{"compound": "(010) TaW3Si8 surface", "space_group": "Cmmm", "system": "7.9 Å film", "method": "GGA-PBEsol", "average nearest-neighbor distance [Å]": 2.536, "slab thickness between the outermost nuclei [Å]": 6.474, "shortest nearest-neighbor distance [Å]": 2.506}
{"compound": "Nb2CN", "space_group": "P-3m1", "system": "(10-10) surface, 7.8 Å film", "method": "SevenNet-l3i5 (machine-learned potential)", "surface energy σ [J m-2]": 2.13}
{"compound": "B4 magnesium monoxide", "measured": "MgO (NaCl type, Fm-3m): band gap = 8.0 eV", "method": "HSE03", "calculated max. energy gap near EF [eV]": 4.911, "calculated E_LUMO − E_HOMO [eV]": 4.911}
{"compound": "ScAlTaNbO8", "space_group": "Cm", "method": "GGA-PBEsol", "density [g/cm3]": 5.154, "average nearest-neighbor distance [Å]": 1.902, "cell parameter a [Å]": 12.52, "unit-cell edge length b [Å]": 3.844, "lattice constant c [Å]": 6.638, "conventional unit cell angle β [deg]": 107.2}
{"compound": "Ga2SeS", "space_group": "R3m", "system": "two-dimensional crystal, 1 layer", "method": "HSE06@PBE", "remark": "doubtful", "ionization energy [eV]": 6.72}
{"compound": "Sr3Ti2SnO9", "space_group": "P4/mmm", "method": "GGA-PBE", "cell parameter a [Å]": 4.003, "lattice constant c [Å]": 11.96}
{"compound": "Ba3Al2Si2", "space_group": "Immm", "measured": "a = 4.204, b = 5.081, c = 19.57 Å (diffraction, on the paper's own axes)", "method": "GGA-PBE", "cell parameter a [Å]": 4.306, "unit-cell edge length b [Å]": 5.108, "lattice constant c [Å]": 20.05, "density [g/cm3]": 3.932, "average nearest-neighbor distance [Å]": 2.969, "shortest nearest-neighbor distance [Å]": 2.553}
{"compound": "Hf3As2S3", "space_group": "P-62m", "method": "r2SCAN meta-GGA", "volume [A^3/atom]": 20.5}